Benchmark for Hg3(AsO4)Br (P213)

Volume
- calculated, r²SCAN: 17.23 Å³/atom
- measured: 16.83 Å³/atom (diffraction)